Computed values

NiCoSi (F-43m) by DFT (PBEsol) => atomic volume 12.3 Å³ per atom
molybdenum mononitride (MoN) (F-43m) by rSCAN (remark: doubtful: it includes the strain energy of another functional's geometry) => total energy with respect to the WC structure type 273.4 meV/atom
YLaTe6 (Amm2), biaxial ε∥ = +2.4%, (001) plane by optB88-vdW (remark: doubtful) => mean density of states in a window of roughly ±0.2 eV centred on EF 0.313 states/eV per atom
InBNP (P3m1) by DFT (PBEsol) => crystal density 5.166 g/cc, mean distance to the closest neighbouring atom 1.815 Å, unit-cell parameter a 3.340 Å, c 5.677 Å, mean distance between the indium site and the 3 closest atoms 2.137 Å
W5B2Si (I4/mcm) by DFT (PBE) => computed energy gap 0.00 eV [experiment: band gap = 0 eV (Mo5SiB2 type (T2), a metal, no gap)]
GaInSe2, two-dimensional (2D) nanosheet, biaxially strained in plane by +1.5% by DFT (PBEsol) => electron effective mass 0.16 m_0
elemental silicon (Si) by PBEsol+SOC => atomic volume 20.1 Å³ per atom [experiment: volume = 20.02 Å³/atom (298 K, diffraction)]
CrWNb2N4 (Amm2), biaxial ε∥ = +1%, (001) plane by DFT (PBEsol) => net magnetic moment μ 0.19 μB per atom
SrMg2N2 (P-3m1) by PET-OMat-S (machine-learned potential) => atomic volume 14.7 Å³ per atom
TiRu2Nb (Fm-3m) by DFT-LDA (remark: doubtful) => mean density of states in a window of roughly ±0.2 eV centred on EF 0.894 states/eV per atom
Al2GeSiO7 (Cm) by DFT (PBEsol) => atomic volume 10.5 Å³ per atom
Bi2PbSnO6 (P4/mmm) by DFT (PBEsol) => atomic volume 14.7 Å³ per atom
Gd2Ru3Si5 (Ibam) by PBE+U => atomic volume 16.6 Å³ per atom
cadmium(II) chloride (CdCl2) (R-3m), biaxial ε∥ = +3%, (0001) plane by PBE+D3(BJ) => unit-cell parameter a 3.980 Å, c 17.02 Å, crystal density 3.910 g/cc, mean distance to the closest neighbouring atom 2.681 Å, shortest Cd–X distance (X in the first shell) 2.681 Å, largest Cd–ligand distance in the first coordination shell 2.681 Å [experiment: unstrained CdCl2 (hexagonal, R-3m): a = 3.854, c = 17.46 Å; unstrained CdCl2 (rhombohedral, R-3m): density = 4.08 g/cm³ (298 K)]
Si2GeSn (P3m1), +2.25% [11-20] uniaxial strain by DFT (PBE) => total energy per atom referenced to zero strain 4.177 meV/atom, uniaxial tensile stress (negative in compression) 2.383 GPa
VTaO4 (Cmmm), with the lattice vectors of TaNbO4 by PW91 => mean density of states in a window of roughly ±0.2 eV centred on EF 0.401 states/eV per atom, electron spin polarization in an energy window around EF 83.21 %, maximum site-projected spin moment 1.755 μB
Cu3Au-type PtNi3 by optB86b-vdW => atomic volume 11.9 Å³ per atom
cubic lead titanium oxide, initialized in Pm-3m symmetry by HSE06 hybrid DFT => computed minimum vertical band gap 2.705 eV
RhRu9 (P-6m2), biaxial ε∥ = -1%, (0001) plane by DFT (PBEsol) => atomic volume 13.1 Å³ per atom
NbLuSi2 (Pmc2_1), with the lattice vectors of ScNbSi2 by DFT (PBEsol) => mean density of states in a window of roughly ±0.2 eV centred on EF 0.237 states/eV per atom
In3Ni2 (P-3m1), at 9 GPa by DFT (PBE) => mean density of states in a window of roughly ±0.2 eV centred on EF 0.303 states/eV per atom
MoSeTe (P-6m2), biaxial ε∥ = -1.2%, (0001) plane by rev-vdW-DF2 => unit-cell parameter a 3.375 Å, c 13.62 Å, crystal density 7.478 g/cc, mean distance to the closest neighbouring atom 2.631 Å, shortest Se–X distance (X in the first shell) 2.556 Å, largest Se–ligand distance in the first coordination shell 2.556 Å
silicon dioxide (SiO2) (I4/mmm) by HSE06@PBE => computed minimum vertical band gap 7.195 eV [experiment: SiO2 (P42/mnm): optical gap = 8.75 eV (single crystal, 290 K, optical absorption threshold)]
Ni5B3O9F (Cm) by PBE+U => unit-cell parameter a 7.480 Å, unit-cell edge length b 15.59 Å, c 3.075 Å, β (conventional cell) 99.70 deg